Computed values

Formula, Symmetry, Case, Method, Mean atomic volume [Å³/atom], experiment
EuGe2-type BaSi2, -, "ε_[1-100] = -2%, uniaxial", GGA-PBEsol, 24.3, unstrained BaSi2 (P-3m1): volume 25.20 Å³/atom (diffraction)
Zr2Pd2InAs, I-42d, -, GGA-PBEsol, 19.9, -
AlN, P63/mmc, -, r2SCAN+rVV10, 15.3, AlN (P63mc): volume 10.43 Å³/atom (diffraction)
EuOF, R-3m, -, SevenNet-l3i5 (machine-learned potential), 14.7, -
AuPbBi, P3m1, -, rSCAN, 29.5, -
V2Cr3, I4/mmm, -3% biaxial strain in the (001) plane, r2SCAN-L, 11.6, -
Pb3Sn2SSe4, R3m, -, MACE-MPA-0 (machine-learned potential), 28.6, -
BaAgSb, P-6m2, -, r²SCAN, 31.9, BaAgSb (P63/mmc): volume 30.99 Å³/atom (diffraction)